{"compound": "InAlSe2Te", "space_group": "#8", "system": "2D sheet, 1 layer", "method": "PBEsol+D3", "remark": "doubtful", "work function [eV]": 5.16}
{"compound": "Li3Cl2Br", "space_group": "#156", "system": "selenium atom occupying a bromine lattice site (Se_Br) (site 2 of 2), 1 in 8", "method": "DFT (PBE)", "substitution energy [eV]": 2.85}
{"compound": "Ag2SbPS6", "space_group": "#8", "method": "PBE+D3(BJ)", "remark": "doubtful: the cell and its end members may not have kept one structure", "energy of mixing from AgPS3 and AgSbS3 in the C2/m structure [meV/atom]": -0.218}
{"compound": "intermetallic RhCuAl4", "space_group": "#97", "system": "(100) face, 9.1 Å film", "method": "DFT (PBEsol)", "remark": "doubtful", "density of states within about 0.2 eV of the Fermi level [states/eV per atom]": 0.395}
{"compound": "ordered Si0.5Ge0.25Sn0.25", "space_group": "#8", "method": "r2SCAN meta-GGA", "mean distance from Ge to its 4 nearest neighbours [Å]": 2.483}
{"compound": "PdSe2", "space_group": "Pa-3", "system": "(001) surface, 6.3 Å film", "method": "MACE-MPA-0 (machine-learned potential)", "surface energy [J/m2]": 0.17}
{"compound": "BeTe", "space_group": "F-43m", "system": "(110) surface, 7.9 Å film", "method": "DFT-LDA", "remark": "doubtful: it includes the strain energy of another functional's geometry", "surface energy [J/m2]": 0.72}
{"compound": "R8 Ge", "observed": "Ge (Fd-3m): volume 22.63 Å³/atom (diffraction)", "method": "MACE-MPA-0 (machine-learned potential)", "volume [Å³/atom]": 21.6}
{"compound": "In2GaAl3N6 (indium gallium aluminum nitride)", "space_group": "#157", "system": "zinc atom occupying an indium lattice site (Zn_In), 1 in 6", "method": "DFT (PBE)", "substitution energy [eV]": 0.90}
{"compound": "Na2Te (sodium telluride)", "space_group": "#225", "system": "(110) face, 15.5 Å film", "method": "revPBE+D3(BJ)", "electron affinity [eV]": 2.41}
{"compound": "HfSiC2", "space_group": "#156", "system": "(11-20) face, 5.0 Å film", "method": "DFT (PBE)", "work function [eV]": 3.57}
{"compound": "Al4GeO8", "space_group": "#12", "method": "SevenNet-0 (machine-learned potential)", "volume [Å³/atom]": 10.2}